DFT (PBE) run on Ba3EuO4 (Pm-3m) finished: volume per atom = 20.5 Å³ per atom
DFT (PBE) run on delta-TiH2 (Fm-3m) finished: volume per atom = 7.2 Å³ per atom [expt.: volume = 7.42 Å³/atom (diffraction)]
PET-OMat-S (machine-learned potential) run on ZrSiC2 (R3m) finished: volume per atom = 13.5 Å³ per atom
PET-OMat-S (machine-learned potential) run on hexagonal NiSb finished: volume per atom = 17.5 Å³ per atom [expt.: volume = 17.22 Å³/atom (diffraction)]
r2SCAN meta-GGA run on AlGaSb2 (P-4m2) finished: volume per atom = 29.1 Å³ per atom
DFT (PBEsol) run on Au3Ag4In5 (Cm) finished: volume per atom = 19.7 Å³ per atom
PET-OMat-S (machine-learned potential) run on chalcopyrite ZnSiP2 (I-42d) finished: volume per atom = 19.3 Å³ per atom
DFT (PBE) run on Sr2ZrTiO6 (Fm-3m) finished: volume per atom = 13.4 Å³ per atom
DFT-LDA run on Cu3ZnO4 (Pmmm) finished: volume per atom = 9.1 Å³ per atom
DFT (PBE) run on ZnSiPAs (R3m) finished: volume per atom = 21.2 Å³ per atom
MACE-MPA-0 (machine-learned potential) run on MoPt (Pmma) finished: volume per atom = 15.2 Å³ per atom
PET-MAD-S 1.6 (machine-learned potential) run on Y4AgHg2In (R-3m) finished: volume per atom = 25.3 Å³ per atom
SevenNet-0 (machine-learned potential) run on MnW (Pm-3m) finished: volume per atom = 13.7 Å³ per atom
DFT (PBE) run on α-Al2O3 (R-3c) finished: volume per atom = 8.7 Å³ per atom [expt.: volume = 8.47 Å³/atom (diffraction)]
optB88-vdW run on CdAsSe3 (R-3) finished: volume per atom = 25.9 Å³ per atom
PET-OMAD-S (machine-learned potential) run on RuIr (P-6m2) finished: volume per atom = 13.7 Å³ per atom
PET-OMat-S (machine-learned potential) run on Co2NiFe (P4/mmm) finished: volume per atom = 11.0 Å³ per atom
rev-vdW-DF2 run on Ge2Sb2Se5 (P-3m1) finished: volume per atom = 25.1 Å³ per atom
DFT (PBE) run on MgMnGe (P4/nmm) finished: volume per atom = 16.4 Å³ per atom [expt.: volume = 17.21 Å³/atom (diffraction)]
PBEsol+D3 run on cubic inverse perovskite Ca3GeO finished: volume per atom = 20.1 Å³ per atom [expt.: volume = 21.14 Å³/atom (diffraction)]
GFN1-xTB (tight binding) run on In2PAs (P-4m2) finished: volume per atom = 27.2 Å³ per atom
r2SCAN meta-GGA run on Na2PdI2Br4 (I4/mmm) finished: volume per atom = 32.6 Å³ per atom
DFT (PBE) run on β-cristobalite SiO2 (I-42d) finished: volume per atom = 15.6 Å³ per atom [expt.: SiO2 (P3221): volume = 12.56 Å³/atom (diffraction)]
r2SCAN meta-GGA run on Rb6IBr5 (C2/m) finished: volume per atom = 36.7 Å³ per atom
DFT-LDA run on CSi3 (P-4m2) finished: volume per atom = 14.3 Å³ per atom
DFT (PBEsol) run on SnSi5N8 (Pm) finished: volume per atom = 11.3 Å³ per atom
r2SCAN meta-GGA run on In3GaTe3Se (Immm) finished: volume per atom = 27.9 Å³ per atom
MACE-MPA-0 (machine-learned potential) run on Co6PdPtSi8 (R3) finished: volume per atom = 11.6 Å³ per atom
r2SCAN meta-GGA run on YTaO4 (P2_1) finished: volume per atom = 11.9 Å³ per atom [expt.: YTaO4 (P2/c): volume = 12.22 Å³/atom (diffraction)]
PET-OMat-S (machine-learned potential) run on In2S2Se (C2) finished: volume per atom = 24.2 Å³ per atom
PET-OMAD-S (machine-learned potential) run on SiSn (P-6m2) finished: volume per atom = 26.8 Å³ per atom
GFN1-xTB (tight binding) run on PbSi3C4 (P-43m) finished: volume per atom = 12.4 Å³ per atom